{"formula": "Sc2CuAl", "sg": "Fm-3m", "xc": "r²SCAN", "atomic volume [Å3/atom]": 18}
{"formula": "orthorhombic perovskite SrRuO₃", "xc": "GGA-PBEsol", "atomic volume [Å3/atom]": 12, "lab value": "volume = 12.08 Å³/atom (diffraction)"}
{"formula": "TaZn2Ga", "sg": "I4/mmm", "xc": "r²SCAN", "atomic volume [Å3/atom]": 15}
{"formula": "B2 La1 Ru3", "sg": "P6/mmm, hexagonal", "xc": "r²SCAN", "atomic volume [Å3/atom]": 14, "lab value": "volume = 13.63 Å³/atom (diffraction)"}